First-principles data

formula; space group; case; measured; theory; cell volume per atom [Å³ per atom]
In6GaP5As2; #107; biaxial ε∥ = +0.8%, (001) plane; -; PET-OMat-S (machine-learned potential); 22.2
ordered Cd0.75Zn0.25Te; #8; biaxial ε∥ = -1.5%, (001) plane; -; PBEsol; 32.1
Ba3SrTa2O9; P63/mmc; -2.4% biaxial strain in the (10-10) plane; unstrained Ba3SrTa2O9 (P63/mmc): volume 16.34 Å³/atom (diffraction); PET-OMAD-S+D3(BJ) (machine-learned potential); 15.5
W2Se3Te; P3m1; +2% biaxial strain in the (0001) plane; -; PBE+D3(BJ); 21.6
Sr2Ca2As2O; #35; -; -; PET-OMAD-S (machine-learned potential); 24.4
Mn3SnC; #221; biaxial ε∥ = +1.2%, (111) plane; -; PBEsol; 11.5
PbLaAlO4; #107; -; -; LDA; 12.5
Ga5InAsSb5; #25; -; -; PET-OMat-S (machine-learned potential); 30.0
orthorhombic tridymite (SiO2); C2221; +1% biaxial strain in the (001) plane; unstrained SiO2 (C2221): volume 15.08 Å³/atom (diffraction); r²SCAN; 15.1
strontium lanthanum gallate (SrLaGaO4); #107; -; -; r²SCAN; 13.3
Na4AsBr; #139; biaxial ε∥ = -1%, (001) plane; -; vdW-DF-C09; 27.6
FeCo6; R-3m; +0.75% biaxial strain in the (0001) plane; -; PBEsol; 10.6
VTiTaC3; #107; biaxial ε∥ = +0.8%, (001) plane; -; PBEsol; 10.1
layered lithium niobite; -; biaxial ε∥ = +1%, (11-20) plane; unstrained LiNbO2 (P63/mmc): volume 9.66 Å³/atom (diffraction); PBEsol; 9.6
gallium antimonide (GaSb); #63; -; -; PBE+D3(BJ); 23.4
cobalt(II) orthosilicate (Co2SiO4); #227; -; Co2SiO4 (Pnma): volume 10.54 Å³/atom (diffraction); PET-OMat-S (machine-learned potential); 9.8
Pb4HgS5; I-4m2; -; -; TPSS; 34.6
B2 ruthenium aluminide; -; -; volume 13.39 Å³/atom (diffraction); rev-vdW-DF2; 13.5
TiSi3O8; #12; biaxial ε∥ = +1.5%, (010) plane; -; PBE; 8.9
Fe3Co3Mg2C2; P4mm; -0.5% uniaxial strain along [110]; -; PBEsol; 10.6
cubic SnTiO3; #221; -; -; SevenNet-l3i5 (machine-learned potential); 12.3
VW; #65; biaxial ε∥ = -4.5%, (001) plane; -; PBE; 14.2
wurtzite lithium chloride; -; -; LiCl (Fm-3m): volume 17.00 Å³/atom (diffraction); PET-OMat-S (machine-learned potential); 20.9
FePd6Au; P4/mmm; +0.5% biaxial strain in the (110) plane; -; MACE-MPA-0 (machine-learned potential); 15.5
FeCu3; #123; biaxial ε∥ = +1.2%, (001) plane; -; PET-OMat-S (machine-learned potential); 12.0
FeCo3PtNi3; Pmm2; +1.2% uniaxial strain along [010]; -; EAM (force field); 11.4
ScRh6C2S2; #6; biaxial ε∥ = +3%, (100) plane; -; PBE; 14.1
Ga5AsSb4; Imm2; -; -; PBEsol+D3; 27.4
LaBiAl2O6; #155; biaxial ε∥ = +3%, (0001) plane; -; MACE-MPA-0 (machine-learned potential); 11.7
antiperovskite La3InN; -; biaxial ε∥ = -1%, (001) plane; unstrained La3InN (Pm-3m): volume 26.96 Å³/atom (diffraction); optB88-vdW; 27.2
Ba2LaSbO6; #148; -; -; PET-OMat-S (machine-learned potential); 16.6
YScAlN3; #156; -; -; LDA; 11.0